Simulation summary

Within DFT (PBEsol), Cs4ZnP2 (R-3m) (-1.6% biaxial strain in the (0001) plane) is found to have a volume per atom of 40 Å3/atom.

NiAg₂SnTe₄ (No. 121) was studied in SevenNet-l3i5 (machine-learned potential), where its volume per atom equals 31 Å3/atom.

Within r2SCAN+D3(BJ)-ATM, MgPd₂Al (No. 225) is found to have a volume per atom of 15 Å3/atom.

ZnTe (No. 181) (+1.2% biaxial strain parallel to (11-20)) was studied in WC, where its volume per atom equals 25 Å3/atom. When unstrained ZnTe (F-43m) is measured, the volume is 28.22 Å³/atom (diffraction).

Within DFT (r2SCAN), CuZn2GaS4 (I-4) is found to have a volume per atom of 19 Å3/atom. In experiments on CuZn2GaS4 (I-42m), the volume is 19.03 Å³/atom (299 K, diffraction).

Cs3KSe2 (P-4m2) was studied in DFT (PBEsol), where its volume per atom equals 45 Å3/atom.

Within DFT (PBEsol), SrGeCl (No. 166) is found to have a volume per atom of 28 Å3/atom.

Y₂ZnAl₃ (No. 194) was studied in DFT (LDA), where its volume per atom equals 19 Å3/atom.

Cd₃Hg₂Se₃Te₂ (No. 8) was studied in N12, where its volume per atom equals 31 Å3/atom.

NiCuTe (No. 216) (at p = 10 GPa) was studied in DFT (LDA), where its volume per atom equals 15 Å3/atom.

Within DFT (r2SCAN), K2HfCl2I4 (C2/m) is found to have a volume per atom of 38 Å3/atom.

Within SevenNet-0 (machine-learned potential), WAgNi4 (F-43m) is found to have a volume per atom of 13 Å3/atom.

half-Heusler TiIrSb was studied in PET-OMAD-S (machine-learned potential), where its volume per atom equals 19 Å3/atom.

GaAl₆As₇ (No. 119) was studied in DFT (PBEsol), where its volume per atom equals 23 Å3/atom.

Within optB88-vdW, CoAs (No. 62) is found to have a volume per atom of 14 Å3/atom. In the lab, it shows a volume of 13.52 Å³/atom (diffraction).

CuTl₂PS₂ (No. 119) was studied in PET-OMat-S (machine-learned potential), where its volume per atom equals 25 Å3/atom.

Within rigid-ion Morse (force field), BaZrO₃ (No. 140) (-3% biaxial strain parallel to (001)) is found to have a volume per atom of 14 Å3/atom. In the lab, unstrained BaZrO3 (Pm-3m) shows a volume of 14.73 Å³/atom (diffraction).

PS (C2/c) (at 1 GPa) was studied in HSE06+D3, where its volume per atom equals 22 Å3/atom. Measurements on PS (C2/c) at ambient pressure find a volume of 23.57 Å³/atom (diffraction).

CdHg₂ZnS₄ (No. 8) was studied in hybrid DFT (HSE06), where its volume per atom equals 24 Å3/atom.

Within DFT (r2SCAN), zinc-blende BeO (+1.5% biaxial strain parallel to (001)) is found to have a volume per atom of 7 Å3/atom. Experimentally, unstrained BeO (P63mc) has a volume of 6.90 Å³/atom (diffraction).

Within DFT (PBEsol), YBO₃ (No. 11) is found to have a volume per atom of 11 Å3/atom. Experiment gives YBO3 (Cmcm) a volume of 10.89 Å³/atom (diffraction).

Within DFT (r2SCAN), EuOH (No. 166) (-4.5% biaxial strain parallel to (0001)) is found to have a volume per atom of 13 Å3/atom.

Within DFT (r2SCAN), Si5C3Ge2 (Imm2) (remark: doubtful: it relaxed to a cell whose proportions differ from the given one's by over 8%) is found to have a volume per atom of 14 Å3/atom.

NbW (No. 65) (at p = 5 GPa) was studied in DFT (r2SCAN), where its volume per atom equals 16 Å3/atom.